Within HSE06, TiCuGe [P-62m] (on the lattice of TiPdGe) is found to have a calculated band gap of 0.00 eV.
hexagonal InGaO3 [P63/mmc] was studied in GW (G0W0 from PBE), where its calculated band gap equals 2.90 eV. In the lab, InGaO3 (β-Ga2O3 type, C2/m) shows a band gap of 3.3 eV (approximate).
Within TASK, CaSr3N2F2 [R-3m] is found to have a calculated band gap of 3.20 eV.
Within PBEsol, TaMo3 [Immm] (+4.5% shear strain between [010] and [001]) is found to have a calculated band gap of 0.00 eV.
Within HSE06, La2MnO4 [I4/mmm] (remark: doubtful: the run may have ended in a false, metastable or unconverged electronic or spin state) is found to have a calculated band gap of 2.18 eV.
Ti4B2PSe [P-6m2] was studied in HSE06, where its calculated band gap equals 0.00 eV.
Ca3Na3P2Sb [P-62m] (same cell size and shape as Na3Sr3P2Sb) was studied in HSE06, where its calculated band gap equals 1.08 eV.
AlAuS2 [P3m1] was studied in HSE12, where its calculated band gap equals 2.54 eV.
AlGa4N5 [R3m] was studied in PBEsol0, where its calculated band gap equals 4.15 eV. Measurements on Al0.2Ga0.8N (alloy, wurtzite, P63mc) find a band gap of 3.88 eV (film, 295 K, optical transmission).
Within TM, TaPt2SSe5 [P3m1] (-0.8% biaxial strain in the (0001) plane) is found to have a calculated band gap of 0.00 eV.
V3Se [Pm-3n] was studied in HSE06, where its calculated band gap equals 0.00 eV.
anti-Ruddlesden–Popper Bi2Ca4O (shear strain of +4.5% between the [100] and [001] directions) was studied in DSH, where its calculated band gap equals 1.58 eV.
V3ZrTi4Ge4 [I-42m] was studied in HSE12s+SOC, where its calculated band gap equals 0.00 eV.
TlYS2 [R-3m] was studied in r2SCAN, where its calculated band gap equals 1.78 eV.
Zn3Cd4S6Se [R3m] was studied in vdW-DF2, where its calculated band gap equals 0.21 eV.
Within N12-SX, WN2 (tungsten dinitride) [P-6m2] (-1.2% (10-10) biaxial strain) is found to have a calculated band gap of 1.71 eV.
RuO2 [P42/mnm] was studied in GAM, where its calculated band gap equals 0.00 eV. As measured, it has a band gap of 0 eV (rutile, metallic, no gap).
KCaSb [P63/mmc] was studied in PBE0-1/3, where its calculated band gap equals 1.98 eV.
InScLaMg [Imm2] was studied in PBEsol, where its calculated band gap equals 0.00 eV.
SnKBrI2 [P21/m] was studied in HSE06, where its calculated band gap equals 2.89 eV.
AlVO4 (aluminium vanadate) [C2/m] was studied in HSE06, where its calculated band gap equals 4.34 eV.
Within DD-r2SCANH, Na3LiZr2Se6 [C2/m] is found to have a calculated band gap of 2.47 eV.
Ga2ZnAuSr [I-4m2] was studied in rVV10, where its calculated band gap equals 0.00 eV.
AgCuMg6 [I4/mmm] was studied in HISS+SOC, where its calculated band gap equals 0.00 eV.